Simulation summary

crystal & symmetry & case & theory & volume [Å³/atom] & lab value \\
\hline
tetragonal tungsten monoboride & - & +4.5% uniaxial strain along [100] & DFT-r2SCAN & 10.6 & unstrained WB (I41/amd): volume 10.27 Å³/atom (diffraction) \\
Mn & Im-3m & at 10 GPa & WC & 10.2 & Mn (I-43m) at ambient pressure: volume 12.20 Å³/atom (diffraction) \\
orthorhombic Ru$_{3}$Rh & Pmm2, #25 & - & DFT-PBEsol & 13.4 & - \\
tetragonal Co$_{2}$TaSi$_{2}$ & I4/mmm, #139 & -2.4% biaxial strain in the (100) plane & SG4 & 12.1 & - \\
cubic Mg$_{6}$Si$_{2}$NF & Fm$\bar{3}$m, #225 & -0.8% biaxial strain in the (111) plane & TPSS & 15.6 & - \\
Nb3Co2NiSi3 & P3m1 & - & MACE-MPA-0 (machine-learned potential) & 15.3 & - \\
rhombohedral AgNCO & R3m, #160 & - & OFR2 & 14.6 & - \\
LiNbO3-type magnesium titanate & - & +0.75% uniaxial strain along [1-100] & DFT-PBEsol & 10.2 & unstrained MgTiO3 (R-3): volume 10.25 Å³/atom (diffraction) \\
tetragonal In$_{4}$BiS$_{3}$ & I4/mmm, #139 & at 1.5 GPa & DFT-PBEsol & 23.4 & - \\
chalcopyrite AgAlS2 & I-42d & +2% biaxial strain in the (100) plane & DFT-r2SCAN & 21.4 & unstrained AgAlS2 (I-42d): volume 20.80 Å³/atom (diffraction) \\
tetragonal Gd$_{2}$MoO$_{6}$ & I$\bar{4}$2m, #121 & - & CHGNet 0.3.0 (machine-learned potential) & 15.1 & - \\
triclinic PbCd$_{2}$ZnSe$_{4}$ & P1, #1 & P1 order with 58% unlike pairs & DFT-PBEsol & 27.0 & - \\
AgSnBi2Te4 & P2/m & at 4 GPa & DFT-PBEsol & 27.9 & - \\
tetragonal Cr$_{3}$Pd$_{4}$ & I4/mmm, #139 & - & DFT-r2SCAN & 13.4 & - \\
Hf4TiSe5Te5 & P3m1 & +1.5% uniaxial strain along [1-100] & rev-vdW-DF2 & 26.9 & - \\
monoclinic Ta$_{2}$W$_{5}$ & C2/m, #12 & +2% biaxial strain in the (001) plane & DFT-r2SCAN & 16.8 & - \\